TM run on Ca2SiSe4 (P21/m) (remark: doubtful: it includes the strain energy of another functional's geometry) finished: formation enthalpy = -1.4 eV atom⁻¹
RPA@r2SCAN run on magnesium titanium oxide MgTiO3 (R-3c, #167) finished: formation enthalpy = -3.1 eV atom⁻¹; vs experiment: MgTiO3 (R-3): formation enthalpy -1570 kJ/mol (298 K, Kubaschewski's thermochemical tables)
LAK run on Ba2BiO3F (P4/nmm, #129) (remark: doubtful: it includes the strain energy of another functional's geometry) finished: formation enthalpy = -2.6 eV atom⁻¹
DFT-r2SCAN run on magnesium tin sulfide MgSnS2 (Pmmm, #47) finished: formation enthalpy = -1.0 eV atom⁻¹